crystal & symmetry & case & theory & remark & V/N [Å3/atom] & expt. \\
\hline
GeSiO4 & P-3m1 & - & PBE & - & 19.2 & - \\
1T-PtSe2 & P-3m1 & - & r2SCAN+rVV10 & doubtful: it relaxed to a cell whose proportions differ from the given one's by over 8% & 21.2 & volume 20.18 Å³/atom (diffraction) \\
HfZrS4 & Pmmn & - & SevenNet-l3i5+D3(BJ) (machine-learned potential) & - & 20.3 & - \\
CdHgSeTe & P3m1 & -1.5% uniaxial strain along [0001] & PBE & - & 33.0 & - \\